DFT results

Ru₅Pt₃ (P-6m2, #187) was studied in DFT-r2SCAN, where its atomic volume equals 14.3 Å3/atom.
BeZn₃S₄ (P3m1, #156) (+1% biaxial strain in the (11-20) plane) was studied in DFT-PBEsol, where its atomic volume equals 18.2 Å3/atom.
Ga₂PSb (P-4m2, #115) was studied in DFT (LDA), where its atomic volume equals 23.5 Å3/atom.
zinc blende beryllium selenide was studied in DFT-r2SCAN, where its atomic volume equals 17.2 Å3/atom.
Within DFT (LDA), cobaltous fluoride (CoF₂) (P4₂/mnm, #136) (+0.8% biaxial strain in the (001) plane) is found to have an atomic volume of 10.8 Å3/atom. As measured, unstrained CoF2 (P42/mnm) has a volume of 11.68 Å³/atom (diffraction).
ZrTiC2 (C2/m) was studied in DFT-PBEsol, where its atomic volume equals 11.4 Å3/atom.
Within rev-vdW-DF2, Ge₂SbAuTe₅ (P3m1, #156) (+2% biaxial strain in the (0001) plane) is found to have an atomic volume of 28.0 Å3/atom.
CoNiO₂ (R-3m, #166) (-3.6% biaxial strain in the (0001) plane) was studied in DFT-PBE, where its atomic volume equals 9.0 Å3/atom.